trigonal Ga₅Al₃N₃Sb₄As [No. 156] was studied in LDA, where its E_form equals -0.05 eV per atom. the monoclinic In₂GaSb₂As (010) surface [No. 8] (film thickness 9.0 Å) was studied in PBE+D3(BJ) (remark: doubtful: it includes the strain energy of another functional's geometry), where its surface formation energy equals 0.60 J/m². In experiments on In0.5Ga0.5N (alloy, wurtzite, P63mc), the band gap is 1.75 eV (film, 295 K, optical absorption). A neutral vacancy on the nitrogen sublattice (VN) (next to 3 Ga and 1 In) in rhombohedral InGaN₂ [No. 160] (supercell of 28 atoms) was studied in PBEsol+D3(BJ), where its calculated largest E_g near the Fermi energy equals 1.323 eV and its calculated energy of the lowest unoccupied state relative to the highest occupied state equals 0.000 eV. In the lab, PtSi (Pnma) shows a work function of 4.97 eV. The (001) surface of orthorhombic PtSi [Pnma] (15.0 Å film) was studied in r²SCAN, where its WF equals 4.87 eV. Experiment gives bulk InSb (zincblende, F-43m) a band gap of 0.17 eV (300 K). the wurtzite InSb (112̄0) surface (film thickness 7.0 Å) was studied in PBEsol, where its calculated minimum vertical band gap equals 1.157 eV. Within LDA, the rhombohedral In₂PSb (112̄0) surface [No. 160] (film thickness 4.4 Å) is found to have a surface formation energy of 0.51 J/m². Within r²SCAN, the monoclinic HfTiN₂ (010) surface [No. 12] (film thickness 6.1 Å) is found to have a density of states N(E) averaged over approximately E_F ± 0.2 eV of 0.430 states/eV per atom. Experiment gives LiCoO2 (R-3m) a work function of 4.36 eV (p-type). Within PBE, the O3-LiCoO₂ (112̄0) surface (film thickness 8.4 Å) is found to have a WF of 4.27 eV. Within LDA, a neutral selenium-on-tellurium antisite defect (SeTe) in rhombohedral GeSb₂Se₂Te₂ [No. 166] (28-atom host supercell, chemical potentials taken from the elemental phases) (remark: doubtful: it includes the strain energy of another functional's geometry) is found to have a formation energy of 0.23 eV. As measured, bulk HgSe (F-43m) has a band gap of 0.0 eV (zero-gap material). Within HSE06, the wurtzite HgSe (112̄0) surface (film thickness 8.9 Å) is found to have a calculated electronic band gap of 1.54 eV. Within PBEsol, the orthorhombic Ga₃PBi₂ (100) surface [No. 44] (film thickness 4.2 Å) is found to have an IP of 4.69 eV. The (100) surface of HfSnO4 [Cmmm] (10.3 Å film) was studied in PBE, where its IP equals 7.27 eV. monoclinic ScIn₃AlGaN₆ [No. 8] was studied in PBEsol, where its hole eff. mass (directional harmonic avg.) equals 0.435 m0 and its alloy formation enthalpy from the Cm parent compounds ScIn₃Al₂N₆ and ScIn₃Ga₂N₆ equals -0.080 meV per atom. Within r²SCAN+rVV10, a sheet of monoclinic Pt₂SSe₃ [No. 8] (1-layer-thick film) is found to have a calculated minimum vertical band gap of 1.825 eV. Within MACE-MPA-0 (machine-learned potential), rhombohedral MgSnSSe [No. 160] is found to have an E_form of -0.83 eV per atom. Within PBE+D3(BJ), the orthorhombic InAlN₂ (100) surface [No. 33] (film thickness 11.5 Å) is found to have an IP of 5.11 eV. A sheet of monoclinic Ga₆TeSe₃S₂ [No. 8] (2 ML) was studied in PBE+D3(BJ), where its mean nearest-neighbor separation equals 2.440 Å, its thickness between the outermost atoms equals 12.92 Å and its average interlayer distance d equals 7.972 Å. Within PBEsol, a neutral Si vacancy (site 2 of 4) in Ge3Si2 [Cm] (30-atom cell) is found to have a mean radial shift ⟨Δr⟩ of the defect's first neighbours (negative if inward) of -0.323 Å and a largest displacement magnitude among host-lattice atoms of 0.343 Å. A (10-10) film of PtCrSb₂ (around 7 angstroms thick, outermost antimony swapped out for arsenic) was studied in PBEsol, where its density of states N(E) averaged over approximately E_F ± 0.2 eV equals 0.514 states/eV per atom, its spin polarisation in the vicinity of the Fermi level equals 32.07 % and its maximum atom-resolved spin moment equals 2.952 μB. fluorite-type CoSi₂ was studied in PBE, where its density of states N(E) averaged over approximately E_F ± 0.2 eV equals 0.339 states/eV per atom and its average band velocity magnitude at E_F equals 7.533 10⁵ m/s. Within PET-OMat-S (machine-learned potential), orthorhombic Ti₂NbN₃ [No. 47] is found to have an E_form of -1.49 eV per atom. Within LAK, the 4H-Ge (0001) surface (6.7-Å-thick slab passivated with hydrogen) (remark: doubtful: it includes the strain energy of another functional's geometry) is found to have a surface formation energy with respect to the bulk and H₂ molecules of 0.208 J/m². The (11-20) surface of ZrMoN2 [P-6m2] (7.5 Å film) was studied in PBEsol, where its mean nearest-neighbor separation equals 2.094 Å, its film thickness (nucleus to nucleus) equals 6.091 Å and its minimum interatomic distance equals 2.011 Å. Sc2MgO4 [Fd-3m] was studied in PBEsol, where its density equals 3.558 g cm⁻³, its mean nearest-neighbor separation equals 2.048 Å, its unit cell dimension a equals 8.730 Å and its Mg–neighbour distance averaged over the 4 closest atoms equals 2.025 Å. A sheet of trigonal TiPBr [No. 156] (2 ML) was studied in rVV10 (remark: doubtful), where its IP equals 5.27 eV. Within HSE06@PBE, trigonal In₉Ga₃Se₆TeS₅ [No. 157] is found to have a calculated electronic band gap of 1.26 eV. Within HSE06, orthorhombic K₂AgBi [No. 63] is found to have a calculated largest E_g near the Fermi energy of 1.161 eV and a calculated energy of the lowest unoccupied state relative to the highest occupied state of 1.161 eV. Measurements on SnSe (orthorhombic (GeS-type, Pnma)) find an electron affinity of 4.03 eV ((100) face, photoemission plus optical absorption). Within rev-vdW-DF2, a sheet of α-SnSe [No. 62] (1-layer-thick film) (remark: doubtful: the k-points may have missed a band edge, or a crossing of bands) is found to have an electron affinity χ of 3.51 eV. Within PBEsol, a sheet of MoS₂ is found to have an IP of 5.94 eV. Within SevenNet-0 (machine-learned potential), tetragonal HfZrN₂ [No. 123] is found to have a lowest zone-center optical phonon frequency (negative if imaginary) of -39.91 1/cm. tetragonal Ge₃C [No. 115] was studied in GFN1-xTB (tight binding), where its density of states N(E) averaged over approximately E_F ± 0.4 eV equals 0.086 states/eV per atom, its Hill shear modulus equals 46.55 GPa, its Hill-averaged Young's modulus equals 120.1 GPa, its mixing energy relative to Ge and C in the Fd3̄m structure equals 783.1 meV per atom, its polycrystalline Poisson's ratio ν (Hill average) equals 0.290 and its polycrystalline longitudinal elastic wave velocity v_l equals 5.495 km s⁻¹. Within PBE, the (11-20) surface of ScAlN2 [P3m1] (5.0 Å film) is found to have an electron affinity χ of 2.57 eV.